DFT results

1. In2AlAsP2 (space group Cc): r²SCAN+rVV10 cell volume per atom 24 A^3/atom
2. orthorhombic Zn2NCl (space group Pna21, orthorhombic): HSE06 cell volume per atom 18 A^3/atom
3. monoclinic Sr3Co2O5Br2 (space group C2, monoclinic): HSE06+D3 cell volume per atom 18 A^3/atom
4. quartz-type germanium(IV) oxide: r2SCAN cell volume per atom 14 A^3/atom [measured: volume 13.54 Å³/atom (298 K, diffraction)]
5. rhombohedral Al3B2 (space group R-3m, rhombohedral): r2SCAN cell volume per atom 12 A^3/atom
6. SrRu2Te5 (space group C2/c): r2SCAN cell volume per atom 28 A^3/atom
7. tetragonal YMo2N3 (space group I-4m2, tetragonal): r2SCAN cell volume per atom 13 A^3/atom
8. monoclinic Li2Zn3P2H2 (space group P21, monoclinic): r2SCAN cell volume per atom 15 A^3/atom